Q: What does HSE06 give for Ga2B6N5P3 (P3m1)?
A: The computed band gap is 1.33 eV.

Q: What does vdW-DF-cx give for TaAg2 (Immm) (remark: doubtful)?
A: The DOS near EF (about ±0.2 eV) is 0.375 states/eV per atom.

Task: estimate the rigid-ion Morse (force field) result for Sr4BaO5 (I4/m).
Answer: wavenumber of the lowest-lying optical phonon at the Brillouin zone centre (negative if imaginary) 97.77 1/cm

Task: estimate the LAK result for W2Co3Cu (R-3m) (on the lattice of Nb2Co3Cu).
Answer: DOS near EF (about ±0.2 eV) 0.629 states/eV per atom, spin polarisation near the Fermi level -43.44 % and largest atomic spin magnetic moment 2.071 μ_B

Task: estimate the MACE-MPA-0 (machine-learned potential) result for Sc4Al2O (I4/mmm) (remark: without LO-TO splitting).
Answer: highest-frequency Γ mode without LO–TO splitting 470 1/cm

Q: What does TM give for D022 VPt3 (ε_[001] = -1%, uniaxial)?
A: The DOS near EF (about ±0.2 eV) is 0.908 states/eV per atom, the average Fermi velocity is 3.198 10⁵ m/s, the spin polarisation near the Fermi level is 35.48 % and the largest atomic spin magnetic moment is 0.781 μ_B.
In experiments on unstrained VPt3 (phase not stated), the ordered moment is 1 μB (for V, 1.7 K, atomically ordered).

Q: What does r2SCAN give for Mo3AlC2 MAX phase (in the Mo3GaC2 lattice)?
A: The elastic constant C33 is 383.5 GPa, the elastic constant C44 is 128.4 GPa, the Poisson's ratio (Hill) is 0.291, the isotropic aggregate VP is 7.118 km s⁻¹, the transverse elastic wave velocity in the polycrystal is 3.862 km s⁻¹ and the θD from the mean sound velocity is 554.8 K.

Q: What does PET-OMat-S (machine-learned potential) give for Mo4Al2CN (P-31m)?
A: The elastic constant C44 is 103.3 GPa, the Poisson's ratio (Hill) is 0.368, the isotropic aggregate VP is 6.259 km s⁻¹, the transverse elastic wave velocity in the polycrystal is 2.857 km s⁻¹ and the θD from the mean sound velocity is 407.4 K.

Q: What does PBEsol give for Hf2Co6B (Fm-3m)?
A: The bulk modulus K is 219 GPa.

Task: estimate the PET-OMat-S (machine-learned potential) result for Ga4SbAs3 (P63mc).
Answer: average volume per atom 25.3 A^3/atom

Q: What does rSCAN give for Zr4SiCdC2 (P-6m2) (remark: doubtful: it includes the strain energy of another functional's geometry)?
A: The E_f is -0.78 eV per atom.

Q: What does r2SCAN give for VMnCoNi (Pmmm) (remark: doubtful: it relaxed to a cell whose proportions differ from the given one's by over 8%)?
A: The magnetization M is 0.70 μB/atom.

Q: What does PBEsol give for YZr2N3 (I4/mmm)?
A: The average volume per atom is 12.5 A^3/atom.

Q: What does HSE12 give for Hf2N2Se (Immm)?
A: The computed smallest direct gap is 3.222 eV and the median photon energy hν for optical transitions is 6.486 eV.

Q: What does HSE06 give for UCuP2 (I4/mmm) ((001)-plane biaxial strain: +1.5%)?
A: The computed band gap is 0.00 eV.

Q: What does SevenNet-0 (machine-learned potential) give for NbMnAs (P-62m) (remark: not the ground state)?
A: The Hill shear modulus is 31.78 GPa, the VRH-averaged elastic modulus E is 90.31 GPa, the elastic constant C11 is 227.4 GPa, the elastic constant C12 is 171.9 GPa, the elastic constant C13 is 174.9 GPa and the elastic constant C33 is 216.3 GPa.

Q: What does r2SCAN give for U2Rh2In (P4/mbm) (remark: doubtful)?
A: The E_f is -0.57 eV per atom.

Task: estimate the RPA@PBEsol result for TaCoAl (P-62m) (remark: doubtful: it includes the strain energy of another functional's geometry).
Answer: E_f -0.31 eV per atom

Q: What does HSE06 give for tin monoselenide (P63/mmc) (remark: doubtful: it includes the strain energy of another functional's geometry)?
A: The E_f is -0.32 eV per atom.
In experiments on SnSe (Pnma), the formation enthalpy is -83.27 kJ/mol (298 K, Knudsen effusion mass spectrometry).

Q: What does r2SCAN+D3(BJ) give for HfTiZr2S8 (C2)?
A: The average volume per atom is 21.7 A^3/atom.

Task: estimate the SCAN result for Sc6RuTe2 (P-62m) (remark: doubtful: it includes the strain energy of another functional's geometry).
Answer: E_f -0.81 eV per atom

Task: estimate the r2SCAN result for Ti2AlO5 (Cmcm).
Answer: DOS near EF (about ±0.4 eV) 0.398 states/eV per atom

Task: estimate the WC result for PtNi2In (I-4m2).
Answer: DOS near EF (about ±0.2 eV) 1.300 states/eV per atom and average Fermi velocity 2.291 10⁵ m/s

Task: estimate the rVV10 result for C6H8N2O2 (P21/c) ((001)-plane biaxial strain: -1.2%) (remark: doubtful: the cell may not be fully relaxed).
Answer: electron effective mass m* 2.42 m_e

Task: estimate the rVV10 result for VZr3S7Se (P3m1).
Answer: largest atomic spin magnetic moment 1.154 μ_B

Q: What does HSE06 give for La7YO12 (Pm) (at 3 GPa)?
A: The strong-absorption edge at α = 10 × 10⁴ cm⁻¹ is 5.359 eV, the optical reflectivity at a wavelength of 589 nm is 13.03 %, the index of refraction at 589 nm is 2.130, the extinction coefficient k at 589 nm is 0.000, the index of refraction at 193 nm is 2.784 and the extinction coefficient k at 193 nm is 0.518.

Task: estimate the r2SCAN result for Ti2N2Se (P-3m1).
Answer: E_f -1.51 eV per atom

Task: estimate the HSE06 result for MnIr2 (Cmcm) (remark: not the ground state; doubtful).
Answer: DOS near EF (about ±0.2 eV) 0.747 states/eV per atom

Q: What does HSE06 give for BaAgPSe4 (I-4)?
A: The computed smallest direct gap is 2.696 eV and the median photon energy hν for optical transitions is 6.232 eV.

Q: What does HSE06 give for monoclinic sodium azide?
A: The computed smallest direct gap is 5.633 eV and the median photon energy hν for optical transitions is 7.214 eV.

Task: estimate the r2SCAN result for niobium monocarbide (P-6m2).
Answer: DOS near EF (about ±0.2 eV) 0.792 states/eV per atom, average Fermi velocity 3.691 10⁵ m/s, Hill shear modulus 94.50 GPa, VRH-averaged elastic modulus E 254.8 GPa, total energy with respect to the NaCl-type structure 440.0 meV/atom and Poisson's ratio (Hill) 0.348
Experiment gives NbC (Fm-3m) a Young's modulus of 580 GPa. Experiment gives NbC (cubic, Fm-3m) a shear modulus of 200 GPa (293 K). Experiment gives NbC (fcc, Fm-3m) a Poisson's ratio of 0.21.

Q: What does PBEsol give for TiSSe (I212121)?
A: The distance from Ti to its farthest first-shell neighbor is 2.386 Å.